We ran r2SCAN on monoclinic In₂GaSb₂As(010) surface (Cm, #8) (6.7 Å slab) and found that its ionization potential is 4.95 eV. When orthorhombic In₂GaAs₃(100) surface (Imm2, #44) (8.4 Å slab) is calculated with PBEsol, the ionization potential is 4.94 eV. We ran r2SCAN on an isolated sheet of monoclinic TiSn₂S₆ (C2/m, #12) (2-layer-thick film) and found that its ionization potential is 6.71 eV. We ran PBEsol on β-Si₃N₄(0001) surface (4.4 Å slab) and found that its ionization potential is 5.89 eV. When an isolated sheet of monoclinic Sn₂GeSe₆ (C2/m, #12) (1-layer slab) is calculated with r²SCAN+rVV10, the ionization potential is 6.11 eV. We ran r2SCAN on orthorhombic Ga₂AlNP₂(100) surface (Imm2, #44) (7.2 Å slab) and found that its ionization potential is 5.28 eV. When monoclinic ScAlO₃(100) surface (C2/m, #12) (18.5 Å slab) is calculated with PBEsol, the ionization potential is 6.47 eV. We ran PBEsol on ilmenite-type ZnSnO₃(0001) surface (R3̄, #148) (4.8 Å slab) and found that its ionization potential is 6.95 eV. When a sheet of Janus PtSSe (P3m1) (1 layer) is calculated with LDA (remark: doubtful), the ionization potential is 5.56 eV. When wolframite-type ScTaO₄(010) surface (5.7 Å slab) is calculated with PBEsol, the ionization potential is 7.26 eV. We ran HSEsol on beta-Sn₃N₄(0001) surface (5.2 Å slab) and found that its ionization potential is 6.42 eV. In the lab, Sn3N4 (Fd-3m) shows an ionisation energy of 5.9 eV (film). We ran HSEsol on orthorhombic Pb₂SSe(100) surface (Pmn2₁, #31) (6.4 Å slab) and found that its ionization potential is 4.81 eV. When monoclinic SiO₂(010) surface (Cc, #9) (8.8 Å slab) is calculated with PBE, the ionization potential is 6.60 eV. As measured, SiO2 (amorphous) has an ionisation energy of 9.4 eV. We ran LDA on monoclinic YNbO₄(001) surface (P2/c, #13) (10.6 Å slab) and found that its ionization potential is 7.52 eV. When CuPt-ordered InGaP₂(112̄0) surface (8.0 Å slab) is calculated with HSE06@PBE, the ionization potential is 5.70 eV. When the (010) surface of InGa3As3Sb (Cm) (8.3 Å film) is calculated with PBEsol, the ionization potential is 4.89 eV. When the (110) surface of CdO (F-43m) (14.6 Å film) is calculated with HSE06, the ionization potential is 6.55 eV. We ran PBEsol on an isolated sheet of Si₃H and found that its ionization potential is 4.86 eV. When monoclinic SrCaZn₄P₄(010) surface (C2/m, #12) (8.0 Å slab) is calculated with PW91, the ionization potential is 3.79 eV. When tetragonal Na₂BrCl(110) surface (P4/mmm, #123) (11.5 Å slab) is calculated with PBE0@PBE, the ionization potential is 7.89 eV. We ran PBEsol on a neutral S-on-Zr antisite in a sheet of ZrS2 (under -0.75% of biaxial strain in its plane, 36-atom cell) (remark: doubtful) and found that its ionization potential is 6.43 eV. We ran HSE06@PBE on the (100) surface of rutile SnO2 (P42/mnm) (4.8 Å film) and found that its ionization potential is 9.38 eV. As measured, SnO2 (rutile, P42/mnm) has an ionisation energy of 8.5 eV. When the (010) surface of BiSeI (Pnma) (4.2 Å film) is calculated with HSE06, the ionization potential is 6.57 eV. Experiment gives BiSeI (Pnma) an ionisation energy of 6.3 eV (approximate; BiOI contamination observed on sample surface). When hexagonal Ga₃PAs₂(101̄0) surface (P6₃mc, #186) (3.4 Å slab) is calculated with HSE06@PBE, the ionization potential is 5.72 eV.